DFT results

| compound | symmetry | case | functional | remark | result | experiment |
|---|---|---|---|---|---|---|
| MgCu2-type ZrV2 | - | Co at the vanadium position (Co_V), 1 of 16 replaced | DFT (PBEsol) | - | lattice parameter a 7.236 Å; average of the 6 shortest interatomic distances from the doping site 2.493 Å; relative change in volume per atom -0.878 % | - |
| ZrTiO4 | P2_12_12 | (010) surface plane, 12.8-Å-thick slab | HSE03 | - | calculated min. direct gap 4.001 eV | bulk ZrTiO4 (alloy, Pbcn): band gap = 3.65 eV (diffuse reflectance at room temperature) |
| TiO2 | Pnma | (001) surface, 13.5 Å film | DFT (PBE) | - | EA 4.0 eV | TiO2 (rutile, P42/mnm): electron affinity = 4 eV |
| HfGeO4 | I-4m2 | (100) surface plane, 7.7-Å-thick slab | DFT-LDA | - | EA 4.5 eV | - |
| In2SeS | R3m | two-dimensional crystal, 2L | PBE+D3(BJ) | - | calculated band-gap energy 1.2 eV | - |
| rock-salt SrSe | Fm-3m | - | PET-OMAD-S (machine-learned potential) | - | atomic volume 30 Å³/atom | volume = 30.23 Å³/atom (diffraction) |
| AgInS2 | Pna2_1 | - | PET-MAD-S 1.6+D3(BJ) (machine-learned potential) | - | atomic volume 24 Å³/atom | volume = 24.22 Å³/atom (diffraction) |
| 4H-ZnS | - | neutral S monovacancy (V_S) (site 1 of 2), 32 atoms/cell | DFT (PBEsol) | - | average displacement of first-nearest-neighbor atoms away from the defect site -0.220 Å; largest displacement of a host atom 0.552 Å | - |
| W3MoS8 | P-6m2 | Ta at the W position (Ta_W) (site 1 of 2), doped with 16.7% tantalum | PBE+D3(BJ) | doubtful | net magnetic moment of the simulation cell (spin only) 0.160 μB; maximum site-projected spin moment 0.088 μB | - |
| Sn2CGe | P-4m2 | N substituting for C, 25% N | DFT (PBEsol) | - | N(E) within ~0.4 eV of EF 0.245 states/eV per atom | - |
| Al2PAs | P3m1 | neutral As vacancy, 36-atom cell, from the pure elements | SevenNet-l3i5 (machine-learned potential) | - | defect formation enthalpy ΔHf 3.5 eV | - |
| CaSiGe | R3m | (11-20) surface plane, 5.8-Å-thick slab | DFT-LDA | - | N(E) within ~0.2 eV of EF 0.792 states/eV per atom | - |
| CsCl-type IrAl | - | - | DFT (PBE) | doubtful: it includes the strain energy of another functional's geometry | formation energy from the elements -0.9 eV per atom | formation enthalpy = -185.5 kJ/mol (powder, direct synthesis calorimetry) |
| ZnTe | I-4m2 | neutral Zn antisite on the Te site (Zn_Te), -1% biaxial (001) strain, 32-atom supercell, Te-rich conditions | PET-OMat-S (machine-learned potential) | - | defect formation enthalpy ΔHf 4.1 eV | - |
| TiMoGe2Si2 | C2 | (100) surface, 8.4 Å film | MACE-MPA-0 (machine-learned potential) | - | γ_surf 1.5 J/m2 | - |
| LiAlBr4 | Cmmm | neutral Li-on-Al antisite, 48-atom cell | DFT (PBEsol) | - | average displacement of first-nearest-neighbor atoms away from the defect site 0.108 Å; largest displacement of a host atom 0.502 Å | - |